- NbW$_{4}$ (I4/mmm): r2SCAN density of states within about 0.4 eV of the Fermi energy 0.380 states/eV per atom
- CsCl-type ruthenium monosilicide (Pm$\bar{3}$m): WC density of states within about 0.4 eV of the Fermi energy 0.143 states/eV per atom
- manganese diboride (MnB$_{2}$) (P6/mmm): SCAN density of states within about 0.4 eV of the Fermi energy 0.133 states/eV per atom, largest local spin magnetic moment μ$_{spin}$ 2.847 Bohr magnetons; vs observed: ordered moment 2.6 μB (for Mn, by neutron diffraction)
- Co$_{3}$NiSi$_{8}$ (Pm$\bar{3}$m), antimony replacing silicon (SbSi), substitution level 1/16: SCAN density of states within about 0.4 eV of the Fermi energy 0.211 states/eV per atom
- ordered Hf$_{0.5}$Ti$_{0.5}$ (C2/m): r2SCAN density of states within about 0.4 eV of the Fermi energy 0.984 states/eV per atom
- Co2Ni2Si7Ge (Fmm2): LDA density of states within about 0.4 eV of the Fermi energy 0.231 states/eV per atom
- rhombohedral Bi2HfNi2Sr (R3m, no. 160): AM05 density of states within about 0.4 eV of the Fermi energy 0.234 states/eV per atom
- InGa$_{2}$AlSe$_{6}$ (R3): PBE+D3 (remark: doubtful) density of states within about 0.4 eV of the Fermi energy 0.023 states/eV per atom
- L11 PtCu (R$\bar{3}$m), neutral platinum vacancy (VPt), supercell of 32 atoms: PBEsol density of states within about 0.4 eV of the Fermi energy 0.548 states/eV per atom
- ZrAl3 (C2/m), W substituting for Zr, 1 in 8: LAK density of states within about 0.4 eV of the Fermi energy 0.275 states/eV per atom
- half-Heusler TaCoSb, neutral antimony vacancy (VSb), supercell of 24 atoms: r2SCAN (remark: doubtful) density of states within about 0.4 eV of the Fermi energy 0.496 states/eV per atom
- BaPbNb2O6 (P4/mmm), neutral O vacancy (2-fold site), 40-atom cell: PBEsol density of states within about 0.4 eV of the Fermi energy 0.263 states/eV per atom